Crystal; Functional; Volume [Å3/atom]; measured
c-Si; PBEsol; 20.0; volume 20.02 Å³/atom (300 K, diffraction)